Simulation summary

AgHgTeI (Pmma) by PBEsol → lattice constant a 10.61 Å, lattice constant b 4.951 Å, lattice constant c 10.33 Å, density 6.893 g/cm³, mean distance to the nearest neighbour 2.744 Å, mean distance from Ag to its 5 nearest neighbours 2.826 Å
TaVO$_4$ (Cmmm), (100) slab, 13.1 Å film by vdW-DF → work function 4.33 eV
BiSbTe$_3$ (C2/m), two-dimensional crystal, 2 layers by HSE06@PBE → ionization energy 4.88 eV
sodium nitride (P6/mmm), (11$\bar{2}$0) slab, 4.4 Å film by PBEsol → mean distance to the nearest neighbour 2.364 Å, distance between the film's outermost nuclei 2.787 Å, shortest distance between two atoms 2.359 Å
Cs$_2$AgInBr$_5$Cl (I4mm) by PBEsol → volume 31.8 Å³/atom
Li$_4$RhH$_4$ (I4/m), (001) slab, 4.0 Å film by r²SCAN → calculated band gap 0.00 eV
InGaSb2 (P3m1), (11-20) surface, 8.9 Å film by PBE+D3(BJ) (remark: doubtful: it includes the strain energy of another functional's geometry) → surface energy 0.52 J/m2
In$_2$CO (R3m), (11$\bar{2}$0) slab, 9.2 Å film by PBEsol (remark: doubtful: it includes the strain energy of another functional's geometry) → surface energy 1.00 J/m2
rock-salt YBi (Fm-3m), (110) surface, 13.2 Å film by r²SCAN → surface energy 1.02 J/m2
Li$_{11}$CuNb$_4$S$_{16}$ (I$\bar{4}$2m) by r²SCAN → lattice constant a 12.13 Å, lattice constant c 11.78 Å
ordered Mg$_{0.5}$Zn$_{0.5}$O (P3m1), In at the Mg position (site 1 of 2), 1 in 8 by PBE → substitution energy 3.48 eV
ordered TiGe$_{0.25}$Si$_{1.75}$ (C2), Zr at the Ti position (site 2 of 3), 1 in 8 by PET-OMat-S (machine-learned potential) → substitution energy 0.18 eV
NbRh, (110)-oriented film, about 8 Å thick, with Ir for the outermost Rh by PBEsol → mean distance to the nearest neighbour 2.730 Å, height between the outermost atoms 6.125 Å, distance from a replaced site to the nearest atom of the rest of the film 2.693 Å
TaSi$_3$C$_4$ (Cm) by MS2 → density of states within about 0.4 eV of the Fermi level 0.284 states/eV per atom
chromium(III) fluoride (R$\bar{3}$c), neutral F vacancy, 32-atom cell by PBE → calculated gap between filled and empty levels 0.000 eV
HfTaNb2N4 (P3m1), (11-20) surface, 4.5 Å film by r²SCAN (remark: doubtful: it includes the strain energy of another functional's geometry) → surface energy 2.60 J/m2
InAl$_2$P$_2$As (P3m1), (11$\bar{2}$0) slab, 8.0 Å film by LDA → calculated band gap 1.26 eV
Ge$_3$C (P6$_3$mc), (11$\bar{2}$0) slab, 3.7 Å film by PET-OMAD-S (machine-learned potential) → surface energy 0.54 J/m2
B2 CoAl (Pm-3m), neutral Co vacancy, 32-atom cell, Al-rich by MACE-MPA-0 (machine-learned potential) → defect formation energy 0.05 eV
CdZnS2 (P3m1), (11-20) surface, 7.9 Å film by PBEsol+D3(BJ) → electron affinity 3.85 eV
NaLiCl2 (P4/mmm) by r2SCANh → calculated band gap 6.91 eV
LiO$_4$I (I4$_1$/a), two-dimensional crystal, 5 layers by LDA → electron affinity 7.20 eV
TaMoCN (P$\bar{6}$m2), (11$\bar{2}$0) slab, 10.8 Å film by PBEsol → work function 3.45 eV
GaNbS$_2$Se$_2$ (Pm), two-dimensional crystal, 2 layers by PBE+D3(BJ) (remark: doubtful) → work function 5.56 eV
HfSnS2Se2 (Pm), sheet, 1 layer by optB88-vdW (remark: doubtful) → work function 6.04 eV
ordered Hg$_{0.5}$Zn$_{0.5}$S (P3m1), (11$\bar{2}$0) slab, 6.0 Å film by PBE → surface energy 0.20 J/m2
HfSSe (P3m1), neutral Se vacancy (site 1 of 4), 36-atom cell by PBE+D3(BJ) → mean outward shift of the defect site's first shell of neighbours 0.320 Å, largest shift of a host atom 0.344 Å
alpha-PbO2-type germania, (100) slab, 6.5 Å film by MACE-MPA-0+D3(BJ) (machine-learned potential) → surface energy 1.86 J/m2
TiMoAl$_6$ (C2/m), (010) slab, 5.7 Å film by PBE → mean distance to the nearest neighbour 2.664 Å, distance between the film's outermost nuclei 3.922 Å, shortest distance between two atoms 2.583 Å
AlBN$_2$ (P$\bar{4}$m2), neutral Al vacancy, 64-atom cell, from the pure elements by SevenNet-0 (machine-learned potential) → defect formation energy 6.59 eV
4H-SiC (P63mc) by PET-OMat-S+D3(BJ) (machine-learned potential) → volume 10.3 Å³/atom; vs experiment: SiC (R3m): volume = 10.33 Å³/atom (diffraction)
ordered SnS$_{1.25}$Se$_{0.75}$ (Cm), two-dimensional crystal, 1 layer by optB88-vdW (remark: doubtful: it includes the strain energy of another functional's geometry) → energy of formation -0.29 eV/atom